DFT results

η-AuSn4 in Ccce | r²SCAN+rVV10 (remark: doubtful: it includes the strain energy of another functional's geometry) | ΔHf: 0.0 eV atom⁻¹ [expt.: AuSn4 (Aea2): formation enthalpy -39.5 kJ/mol (by solution calorimetry)]
ZrN in P6₃/mmc | MACE-MPA-0 (machine-learned potential) | ΔHf: -1.7 eV atom⁻¹ [expt.: ZrN (Fm-3m): formation enthalpy -87 kcal/mol (298 K)]
NbTaCN in P3m1 | r2SCAN meta-GGA | unit-cell parameter a: 2.999 Å | lattice constant c: 5.731 Å | crystallographic density Dx: 11.15 g cm⁻³ | mean nearest-neighbor separation: 2.239 Å | average nearest-neighbor distance around Nb (CN = 6): 2.253 Å
ordered Ga₀.₅Al₀.₅Sb in R3m | GGA-PBE | unit-cell parameter a: 4.395 Å | lattice constant c: 21.52 Å | crystallographic density Dx: 4.709 g cm⁻³ | mean nearest-neighbor separation: 2.690 Å | average nearest-neighbor distance around Sb (CN = 4): 2.691 Å
ordered ZnTe₀.₂₅Se₀.₂₅S₀.₅ in P4̄m2, (3,3) superlattice | GGA-PBE | cell volume per atom: 23 Å3/atom
Bi2Se2Te, sheet, two layers, parallel, Se over Te | LAK | valence band maximum below the vacuum level: 5.7 eV
WNbSeSTe₂ in P3m1, (1,1) superlattice | DFT-LDA | ΔHf: -0.6 eV atom⁻¹
SnSe2, sheet, two layers, parallel, Se over Sn | HSE06@PBE | valence band maximum below the vacuum level: 6.4 eV
BeBrCl in Pccm, 2 + 2 superlattice | HSE06@PBE | calculated band gap: 6.7 eV
LaYRh2As2 in Pmm2, 2 + 2 superlattice | PET-OMat-S (machine-learned potential) | polycrystalline shear modulus in the Voigt-Reuss-Hill approximation: 21.79 GPa | VRH Young's modulus: 61.22 GPa | polycrystalline Poisson's ratio ν (Hill average): 0.405 | longitudinal wave speed cL in a polycrystal: 4.242 km s⁻¹ | transverse sound velocity vt of the polycrystalline aggregate: 1.696 km s⁻¹ | Debye temperature derived from elastic moduli: 206.3 K
Sn2Ge2SeSTe2 in P4mm, 1 + 1 superlattice | DFT-LDA (remark: doubtful: it includes the strain energy of another functional's geometry) | ΔHf: -0.2 eV atom⁻¹
ordered Al₀.₂₅In₀.₅Ga₀.₂₅N in Cm, (1,1) superlattice | GW (G0W0@PBE) | calculated band gap: 1.3 eV
cubic perovskite ZrSrO₃ | GGA-PBEsol | cell volume per atom: 14 Å3/atom [expt.: ZrSrO3 (Pnma): volume 13.79 Å³/atom (diffraction)]
CuCo in P4/mmm, (3,3) superlattice | LDA (VWN) | density of states within about 0.4 eV of the Fermi energy: 0.927 states/eV per atom | spin polarization near EF: -57.89 % | maximum spin magnetic moment on a single atom: 1.619 μB
ordered Zn₀.₂₅Cd₀.₂₅Hg₀.₅S in P3m1, (2,2) superlattice | PET-OMat-S (machine-learned potential) | cell volume per atom: 25 Å3/atom
ordered Ta₀.₅Nb₀.₅N in P6̄m2 | WC | density of states within about 0.4 eV of the Fermi energy: 0.098 states/eV per atom